DFT results

formula; symmetry; case; theory; result; measured
CsCl-type NiMn; -; (001)-plane biaxial strain: +0.5%; GGA-PBEsol; "density of states N(E) averaged over approximately EF ± 0.2 eV 0.772 states/eV per atom; mean Fermi velocity ⟨vF⟩ 3.305 10⁵ m/s; degree of spin polarisation around EF -64.67 %; maximum site-projected spin moment 3.419 Bohr magnetons; magneto-crystalline anisotropy energy per atom (positive values indicate an easy axis) 0.009 meV per atom; uniaxial magnetocrystalline anisotropy constant Ku (positive for easy axis) 0.121 MJ/m³"; -
CaAu₂GeS₂Se₂; #5; (100)-plane biaxial strain: -1.2%; HSE06+D3; "cell parameter a 10.89 angstrom; lattice constant b 6.999 angstrom; c-axis lattice parameter 6.366 angstrom; density 6.074 g cm⁻³; average nearest-neighbor distance 2.370 angstrom; min. Au–1NN distance 2.312 angstrom"; -
gamma′-Ni3Al; Pm-3m; -; HSE; "density of states N(E) averaged over approximately EF ± 0.2 eV 0.212 states/eV per atom; degree of spin polarisation around EF 18.12 %; maximum site-projected spin moment 0.556 Bohr magnetons"; ordered moment 0.075 μB (cubic Cu3Au type (L1_2), for Ni, magnetisation)
MgGa; C2/m; -; vdW-DF-cx; cell volume per atom 19.7 Å3/atom; MgGa (I41/a): volume 19.16 Å³/atom (diffraction)